First-principles data

| Crystal | Space group | System | Functional | Volume [Å³/atom] | experiment |
|---|---|---|---|---|---|
| AgInTe2 | R3m | -1.6% biaxial strain in the (11-20) plane | GGA-PBEsol | 26.3 | unstrained AgInTe2 (I-42d): volume = 33.02 Å³/atom (diffraction) |